Computed values

When w-aluminum nitride ((10-10) plane strained biaxially by -3.6%) is calculated with DFT-HSE06, the calculated smallest direct gap is 5.876 eV. As measured, unstrained AlN (wurtzite, P63mc) has a band gap of 6.1 eV (0 K). When Cu3Au-type NbIr3 ((001) plane strained biaxially by +0.75%) is calculated with SevenNet-l3i5 (machine-learned potential), the lowest optical phonon at the zone centre (negative if imaginary) is 92.93 cm⁻¹. We ran DFT-HSE06 on AgGa4AlSe8 in P-42m and found that its calculated band gap is 1.5 eV. When Sr2ZnTe2F2 in No. 115 is calculated with TM, the mean electron effective mass is 0.26 electron masses. We ran DFT-HSE06 on YPd7 in Fm-3m and found that its density of states within about 0.2 eV of the Fermi level is 0.664 states/eV per atom, its shear modulus (Hill average) is 35.44 GPa, its Young's modulus (Hill average) is 98.41 GPa, its elastic constant C11 is 161.3 GPa, its elastic constant C12 is 139.8 GPa and its elastic constant C44 is 74.11 GPa. When NbW2C2N in No. 38 is calculated with DFT-PBEsol, the volume is 10 Å³ per atom. We ran DFT-PBEsol on ordered GaSb0.75P0.25 in No. 215 and found that its density of states within about 0.4 eV of the Fermi level is 0.061 states/eV per atom and its energy of mixing from GaP and GaSb in the F-43m structure is 48.40 meV/atom. When α-magnesium sulfate is calculated with DFT-r2SCAN, the elastic Debye temperature is 647.0 K. When TaNb2Sb3 in Imm2 is calculated with DFT-PBEsol, the formation energy is -0.2 eV per atom. We ran PBE0 on BeZnSeTe in No. 160 and found that its calculated band gap is 3.1 eV. When CsCl-type IrGa in No. 221 is calculated with DFT-r2SCAN, the volume is 14 Å³ per atom. Measurements on IrGa (Pm-3m) find a volume of 13.55 Å³/atom (diffraction). We ran DFT-r2SCAN on silica (SiO2) in No. 72 (-3.6% strain along [100], no Poisson relaxation) and found that its static dielectric constant is 5. Experimentally, unstrained SiO2 (amorphous, silica glass) has a static permittivity of 3.8 (298 K). When Zr2ScFe3Pt6 in No. 12 is calculated with PBEsol+DMFT, the largest lasting moment of a d shell in the paramagnet is 2.274 μB and the largest instantaneous moment of a d shell is 2.563 μB. We ran DFT-HSE06 on Sr3AuN in No. 221 and found that its calculated band gap is 0.0 eV. We ran EAM (force field) on MoSi2-type Ti2Pd ([100] axis strained uniaxially by -1.5%) and found that its energy relative to the unstrained cell is 0.184 meV/atom and its uniaxial stress, positive in tension is -0.226 GPa. When As2OS2 in Cmc21 is calculated with HSE06+D3(BJ), the formation energy is -0.4 eV per atom. We ran DFT-HSE06 on TiTaMo4 in No. 65 and found that its calculated band gap is 0.0 eV. When SnVGe2 in Pmc21 is calculated with PBEsol+DMFT, the largest lasting moment of a d shell in the paramagnet is 0.495 μB, the largest instantaneous moment of a d shell is 1.956 μB and the mass enhancement of the quasiparticles is 1.391. We ran r2SCAN+SOC on AuZn5 in No. 189 (under 5 GPa pressure) and found that its density of states within about 0.2 eV of the Fermi level is 0.152 states/eV per atom. We ran DFT-PBEsol on AgCuZnSiTe2Se2 in No. 1 and found that its formation energy is -0.2 eV per atom. We ran mBJ on Mg6ZnO7 in No. 166 (under 8 GPa pressure) and found that its calculated smallest direct gap is 5.728 eV. When Fr2KYCl6 in Fm-3m is calculated with LDA+SOC, the Poisson's ratio (Hill average) is 0.323, the longitudinal speed of sound in a polycrystal is 3.021 km/s, the transverse speed of sound in a polycrystal is 1.545 km/s and the elastic Debye temperature is 162.4 K. When RbSrIrH6 in No. 216 is calculated with DFT-r2SCAN, the density is 4.962 g/cm³, the mean distance to the nearest neighbour is 1.930 Å, the lattice constant a is 7.921 Å and the mean distance from the Rb site to its 12 nearest neighbours is 2.817 Å. When FeCd2Ag in P4/mmm is calculated with DFT-HSE06 (remark: doubtful: the cells may differ in a second way, such as a distortion that only some of them made, so their differences needn't come from the stated change; without LO-TO splitting), the highest zone-center phonon frequency is 178 cm⁻¹. When CsRbPbZn2S4 in No. 8 is calculated with DFT-PBEsol, the mean electron effective mass is 0.48 electron masses. We ran DFT-PBEsol on PbSbO2F in No. 11 and found that its bulk modulus is 34 GPa. We ran DFT-HSE06 on SnTiGe2Te2 in No. 99 ([001] axis strained uniaxially by +2.4%) and found that its density of states within about 0.2 eV of the Fermi level is 0.339 states/eV per atom, its energy relative to the unstrained cell is 2.708 meV/atom and its uniaxial stress, positive in tension is 1.386 GPa. When TeSeO6 in No. 148 ([0001] axis strained uniaxially by -1.2%) is calculated with N12-SX, the calculated smallest direct gap is 2.805 eV. When InAl2BN4 in No. 111 ((001) plane strained biaxially by +2%) is calculated with MS2, the calculated smallest direct gap is 1.959 eV. When ordered Cd2BeS0.5Te2.5 in No. 156 is calculated with DFT-HSE06, the mean electron effective mass is 0.18 electron masses. We ran PET-MAD-S 1.6 (machine-learned potential) on In3PAsSb in P3m1 and found that its elastic constant C44 is 21.57 GPa, its Poisson's ratio (Hill average) is 0.303, its Vickers hardness (empirical estimate) is 3.659 GPa, its longitudinal speed of sound in a polycrystal is 3.993 km/s, its transverse speed of sound in a polycrystal is 2.124 km/s and its elastic Debye temperature is 228.7 K. We ran DFT-r2SCAN on ScBiS2 in No. 1 (remark: doubtful) and found that its mean electron effective mass is 0.50 electron masses.